PBEsol gives B1 RbH (-3% isotropic strain within the (001) plane) a volume per atom of 24.5 Å³/atom. In experiments on unstrained RbH (Fm-3m), the volume is 27.50 Å³/atom (diffraction).

r2SCAN predicts that GaAlNP (P3m1, #156) (+1.6% isotropic strain within the (0001) plane) has a volume per atom of 15.7 Å³/atom.

PBE+D3(BJ) gives ZrSnSe4 (P-3m1, #164) (+1.2% isotropic strain within the (0001) plane) a strain-induced change in total energy of 2.534 meV atom⁻¹ and a mean in-plane normal stress in the tension-positive convention of 1.452 GPa.

SevenNet-l3i5+D3(BJ) (machine-learned potential) gives GeSiS4 (P-4m2, #115) a lowest zone-center optical phonon frequency (negative if imaginary) of 37.86 cm⁻¹.

PBEsol predicts that AgAu2Bi (F-43m) (on the lattice of AgAu2Sn) has an average nearest-neighbor distance of 2.893 Å and a ⟨dNN⟩ (Bi site, 8-fold coordination) of 2.893 Å.

r2SCAN predicts that TiS (P63/mmc) (remark: doubtful: it includes the strain energy of another functional's geometry) has a ΔHf of -1.57 eV per atom. Measurements on it find a formation enthalpy of -269 kJ/mol (hexagonal, 298 K).

PBE+U gives KCr3TaO9 (Pmn21, #31) a volume per atom of 12.8 Å³/atom.

HSE06@PBE gives SnSi2O6 (C222, #21) a computed bandgap of 5.16 eV.